DFT results

Within GGA-PBE, HfZrN2 [P4/mmm] is found to have a formation energy per atom of -1.74 eV atom⁻¹. ZrSiTe [P4/nmm] (-2% uniaxial strain along [110]) was studied in PET-OMAD-S+D3(BJ) (machine-learned potential), where its lowest optical phonon frequency at Γ (imaginary shown as negative) equals 97.11 cm⁻¹. rock-salt CrN [Fm-3m, cubic] was studied in GGA-PBEsol (remark: not the ground state), where its total magnetic moment per atom equals 0.92 Bohr magnetons per atom. NbTiO$_4$ [I-4m2, tetragonal] was studied in PW91 (remark: doubtful: it includes the strain energy of another functional's geometry), where its formation energy per atom equals -2.88 eV atom⁻¹. Within GGA-PBE, Zn$_5$S$_4$Se [R3m, rhombohedral] (under uniaxial strain of -1.5% in the [11-20] direction) is found to have an atomic volume of 20.7 Å3/atom. Within GGA-PBEsol, Ni$_3$CdO$_4$ [C2/m, monoclinic] is found to have a length of lattice vector a of 8.563 Å, a lattice parameter b of 6.082 Å, a c lattice constant of 3.025 Å, a D$_{calc}$ of 7.431 g cm⁻³, a mean nearest-neighbour (NN) spacing of 2.078 Å and a cell angle beta (conventional cell) of 90.23 deg. TiMoCSn [Pmm2, orthorhombic] (under 3 GPa pressure) was studied in GGA-PBEsol, where its longest Mo bond length in the first coordination shell equals 1.961 Å and its (V − V$_0$)/V$_0$ equals -2.990 %. Within PBE+D3(BJ), WMoS4 [P-6m2] is found to have an average electron effective mass of 0.55 mₑ. Within revPBE+D3, SnGeO$_4$ [I4$_1$md, tetragonal] (-1.5% isotropic strain within the (001) plane) is found to have an atomic volume of 11.2 Å3/atom. Within MACE-MPA-0 (machine-learned potential), Mn$_3$TeO$_6$ [R-3, rhombohedral] is found to have an atomic volume of 12.8 Å3/atom. Experiment gives it a volume of 12.11 Å³/atom (293 K, diffraction). Within GGA-PBEsol, InGa2AlO6 [R3] is found to have an atomic volume of 10.2 Å3/atom. Within GGA-PBEsol, ferberite (FeWO4) [P2/c] (+2% uniaxial strain along [001]) is found to have a longest W bond length in the first coordination shell of 2.097 Å and a mean transverse normal strain of -0.669 %.